Formula & Symmetry & Case & Theory & Remark & Computed band gap [eV] & experiment \\
\hline
NiIr$_3$La$_2$As$_2$P$_2$ & No. 3 & superlattice, 2/2 stacking & DFT (PBEsol) & - & 0.00 & - \\
PtCoRuTa & No. 47 & - & r2SCAN meta-GGA & - & 0.00 & - \\
BiHg$_2$SbAs$_2$ & No. 6 & superlattice, 1/1 stacking & OFR2 & - & 0.00 & - \\
antifluorite Mg$_2$C & - & - & HSE06 hybrid DFT & - & 1.45 & - \\
Au$_2$Ni$_2$ZrHfSi$_4$ & No. 115 & superlattice, 2/2 stacking & r2SCAN meta-GGA & - & 0.00 & - \\
GaAlCu$_2$O$_4$ & No. 10 & superlattice, 1/1 stacking & M11 & - & 9.49 & CuAl0.5Ga0.5O2 (alloy, R-3m): band gap 2.84 eV (optical absorption) \\
Ru$_3$Nb & No. 194 & - & HSE06 hybrid DFT & - & 0.00 & Ru3Nb (phase not stated): band gap 0 eV (a metal, no gap) \\
Ir$_2$TeSeF$_2$ & No. 156 & superlattice, 2/2 stacking & HSE06+D3 & - & 1.68 & - \\
Am$_2$O$_2$BrCl & No. 99 & superlattice, 1/1 stacking & r2SCAN meta-GGA & doubtful & 0.00 & - \\
Al$_2$Cu$_3$NiHf$_2$ & No. 156 & - & r2SCAN meta-GGA & - & 0.00 & - \\
CuCNSe & No. 186 & - & HSE06 hybrid DFT & - & 3.10 & - \\
W$_3$V & No. 71 & - & DFT-LDA & - & 0.00 & - \\